Crystal & Space group & Case & Theory & Remark & Result & experiment \\
\hline
Pt2Ni3Pd3Ge4Si4 & No. 107 & - & DFT-PBEsol & - & density 9.651 g/cm³; mean distance to the nearest neighbour 2.397 Å; lattice constant a 4.722 Å; lattice constant c 19.88 Å; mean distance from Ni to its 6 nearest neighbours 2.458 Å; mean distance from Pd to its 6 nearest neighbours 2.541 Å & - \\
EuPd3 intermetallic & No. 221 & (1 1 1) face, 7.1 Å film & DFT-HSE06 & doubtful: it includes the strain energy of another functional's geometry & surface energy 0.97 J/m2 & - \\
strontium tin sulfide (Sr4SnS5) & No. 87 & - & vdW-DF2 & - & volume 29.3 Å³/atom & - \\
PtCu2Al & F-43m & - & DFT-PBEsol & - & formation energy -0.45 eV/atom & - \\
Sc3TaCo4 intermetallic & No. 123 & Sc_{Ta}^{0} defect, 32-atom cell & DFT-PBEsol & - & density of states within about 0.4 eV of the Fermi level 0.660 states/eV per atom; spin polarisation near the Fermi level 13.48 %; net spin moment of the cell 5.865 μB; largest spin moment on one atom 0.546 μB & - \\
Cs3Au2Br & P4/mmm & - & r2SCAN+D3(BJ) & - & calculated band gap 2.06 eV & - \\
Sc4Te4Se & C2/m & (110) surface, 11.3 Å film & SG4 & - & calculated band gap 0.00 eV & - \\
Y4RuCu3 intermetallic & No. 123 & (1 1 0) face, 7.2 Å film & DFT (LDA) & - & density of states within about 0.2 eV of the Fermi level 0.835 states/eV per atom & - \\
low-temperature triclinic iridium ditelluride & - & (0 0 1) face, 8.5 Å film & DFT-HSE06 & - & work function 5.09 eV & IrTe2 (P-3m1): work function 5.3 eV (single crystal, (001) face, 298 K, photoemission secondary-electron edge) \\
D019 WIr3 & No. 194 & (10-11) face, 16.1 Å film & DFT-HSE06 & - & work function 4.80 eV & - \\
Hf5Mn4Ru & P4/mmm & (110) surface, 8.9 Å film & DFT-r2SCAN & - & density of states within about 0.2 eV of the Fermi level 0.848 states/eV per atom; spin polarisation near the Fermi level -22.78 %; largest spin moment on one atom 3.569 μB & - \\
strontium platinum germanide (SrPtGe) & No. 198 & - & DFT-r2SCAN & - & volume 24.2 Å³/atom & - \\
InSiTe3 & No. 162 & Sn_{Si} defect, 1 in 6 & HSE06+D3(BJ) & - & calculated widest gap near the Fermi level 0.763 eV; calculated gap between filled and empty levels 0.763 eV & - \\
Mg2SSe & No. 122 & I_{S} defect, 25% I & DFT-r2SCAN & - & net spin moment of the cell 1 μB; largest spin moment on one atom 0.055 μB & - \\
Ba3UAgS6 & R-3c & Ta substituting for U, 1 in 4 & DFT-PBEsol & - & substitution energy 1.18 eV & - \\
Sr2MgAu4In3 intermetallic & No. 21 & - & HSE12 & - & density of states within about 0.4 eV of the Fermi level 0.407 states/eV per atom & - \\
aragonite calcium carbonate & - & (0 0 1) face, 7.9 Å film & HISS & - & electron affinity 0.62 eV & - \\
MoReS2Te2 & No. 44 & (1 1 0) face, 15.0 Å film & DFT (LDA) & - & work function 4.84 eV & - \\
Ba2IrO4 & I4/mmm & neutral O vacancy (next to 1 Ir), 35-atom cell, from the pure elements & DFT-r2SCAN & doubtful: two programs disagree under PBEsol & formation energy 3.78 eV & - \\
FeCoNi3 intermetallic & No. 107 & (1 0 0) face, 6.1 Å film & DFT-PBEsol & - & surface energy 2.77 J/m2 & - \\
Ti8C3N2 & C2/m & neutral Ti vacancy (next to 2 C and 1 N), 26-atom cell, from the pure elements & DFT-HSE06 & doubtful: it includes the strain energy of another functional's geometry & formation energy 4.05 eV & - \\
WCo2Ni intermetallic & No. 139 & - & DFT (LDA) & doubtful: it includes the strain energy of another functional's geometry & formation energy -0.12 eV/atom & - \\
Pd4NiCuSn2 intermetallic & No. 47 & Pt_{Pd} defect (site 1 of 3), 6.25% Pt & DFT (LDA) & - & density of states within about 0.4 eV of the Fermi level 0.403 states/eV per atom & - \\
hexagonal gallium(III) sulfide & No. 169 & Na_{Ga} defect (site 2 of 2), 1 in 12 & MS0 & doubtful: it includes the strain energy of another functional's geometry & substitution energy 0.39 eV & - \\
Y6SiSe3S2 & C2/m & - & PET-MAD-S 1.6 (machine-learned potential) & - & formation energy -2.00 eV/atom & - \\
MoW3Au8 intermetallic & No. 44 & - & DFT-r2SCAN & - & density 18.38 g/cm³; mean distance to the nearest neighbour 2.753 Å; lattice constant a 8.489 Å; lattice constant b 9.456 Å; lattice constant c 5.003 Å; mean distance from Mo to its 12 nearest neighbours 2.866 Å & - \\
palladium nickel selenide (Pd3NiSe6) & No. 146 & Br_{Se} defect (site 1 of 2), 1 in 24 & mBEEF & doubtful: it includes the strain energy of another functional's geometry & substitution energy 0.19 eV & - \\
MnFe3Ni intermetallic & No. 107 & (1 1 0) face, 7.9 Å film & SOGGA & doubtful: it includes the strain energy of another functional's geometry & surface energy 2.82 J/m2 & - \\
Cu4In5Sn3 intermetallic & No. 121 & - & DFT-r2SCAN & - & volume 21.2 Å³/atom & - \\
In2Te3 & R-3c & (0001) surface, 10.0 Å film & DFT-PBEsol & doubtful: the cells may differ in a second way, such as a distortion that only some of them made, so their differences needn't come from the stated change & surface energy 0.04 J/m2 & - \\
D022 VPt3 & I4/mmm & Ni substituting for Pt (site 1 of 2), 1 in 24 & DFT-r2SCAN & doubtful & lattice constant a 3.857 Å; lattice constant c 7.845 Å; mean distance from the doped site to its 12 nearest neighbours 2.701 Å; change in volume per atom -0.907 % & - \\
Y2MnPt3Al4 intermetallic & No. 21 & Cd_{Al} defect (site 2 of 3), 1 in 12 & DFT-r2SCAN & - & density of states within about 0.4 eV of the Fermi level 0.578 states/eV per atom; spin polarisation near the Fermi level -3.47 %; net spin moment of the cell 9.93 μB; largest spin moment on one atom 3.740 μB & - \\